SrRuTeO6 (P312), biaxially strained by -2.25% in the (0001) plane
functional: r²SCAN
net magnetization: 0.2 μB/atom

Cu3TeF8 (C222)
functional: LDA
remark: doubtful: the smearing may have much effect on the result
net magnetization: 0.1 μB/atom

FeCo4Ni (P6/mmm), at the lattice parameters of FeCo4Pt
functional: rVV10
net magnetization: 1.7 μB/atom

YFe4Cu3O12 (Im-3), ferromagnetic alignment
functional: AM05
net magnetization: 0.4 μB/atom

MnCo2InN (P4/mmm), +1.6% uniaxial strain along [001]
functional: HSE06
net magnetization: 1.2 μB/atom

Rb3OsS4 (I4/mmm)
functional: LDA
net magnetization: 0.0 μB/atom

IrCo6Ni5 (Cmmm), +1.5% [001] uniaxial strain
functional: HSE06
net magnetization: 1.4 μB/atom

Eu2H3Cl (P-3m1), +2.4% biaxial strain in (0001), no Poisson relaxation
functional: HSE06
net magnetization: 2.3 μB/atom

NbFe6Ir (P4/mmm)
functional: OFR2
net magnetization: 1.7 μB/atom

Ta7Co (Im-3m), at the lattice parameters of V7Co
functional: r2SCAN+rVV10
net magnetization: 0.0 μB/atom

FePdNi (I4mm)
functional: WC
net magnetization: 1.3 μB/atom

PdCrSe4 (P2/m)
functional: r²SCAN
net magnetization: 0.4 μB/atom

Mn4CuC2As (P-6m2), at the lattice parameters of Mn4AuC2As
functional: BEEF-vdW
net magnetization: 1.1 μB/atom

UPtSn (P-62m)
functional: BLYP+SOC
net magnetization: 0.7 μB/atom

Ni2GeO4 (Fd-3m), at 2.5 GPa
functional: AM05
net magnetization: 0.6 μB/atom

Ni8CuAu3 (P-6m2)
functional: GAM
remark: doubtful
net magnetization: 0.4 μB/atom

Mn2RuC6P6 (P-31m)
functional: PBEsol
net magnetization: 0.0 μB/atom

AuCuFe2O4 (P-6m2), at the lattice parameters of AgCuFe2O4
functional: SCAN+rVV10
remark: doubtful: a control may not isolate what it is meant to, or may not be quite as described
net magnetization: 1.2 μB/atom

MnCoZrSi2 (I-4m2)
functional: SOGGA
net magnetization: 0.4 μB/atom

Co2FeSi (Fm-3m)
functional: BEEF-vdW
net magnetization: 1.4 μB/atom
measured: saturation moment per atom 1.492 μB (L2_1 Heusler, 5 K, SQUID magnetometry)

ordered Ta0.5Nb0.5MnNi2 (P4/mmm)
functional: r²SCAN
net magnetization: 0.7 μB/atom

Gd2Sn2O7 (C2/m)
functional: PBEsol
net magnetization: 1.3 μB/atom

C2CuN2Se2 (C2/m), at 0.5 GPa
functional: HSE03
remark: doubtful
net magnetization: 0.1 μB/atom

UNi2Ge2 (I4/mmm), biaxially strained by +2% in the (100) plane
functional: SCAN+rVV10
net magnetization: 0.0 μB/atom

RhCoHgAl (F-43m), at the lattice parameters of RhCoZnAl
functional: PBEsol
net magnetization: 0.0 μB/atom

MnNi2 (Pnma), at the lattice parameters of MnPd2
functional: PBEsol
net magnetization: 0.0 μB/atom

PdNi2 (C2/m)
functional: r²SCAN
net magnetization: 0.6 μB/atom

PuCo2 (Fd-3m)
functional: r²SCAN
remark: doubtful: the cell isn't fully relaxed
net magnetization: 2.1 μB/atom

VNbFe4 (F-43m)
functional: LDA (VWN)
remark: doubtful
net magnetization: 0.7 μB/atom

Fe4CoPd2Ni (I4/mmm), biaxially strained by +2.4% in the (001) plane
functional: PBEsol
net magnetization: 1.7 μB/atom

double perovskite LiLa2RuO6, +2% [100] uniaxial strain
functional: PBEsol
net magnetization: 0.3 μB/atom

SmRh3B (Pm-3m)
functional: PBEsol+SOC
net magnetization: 0.9 μB/atom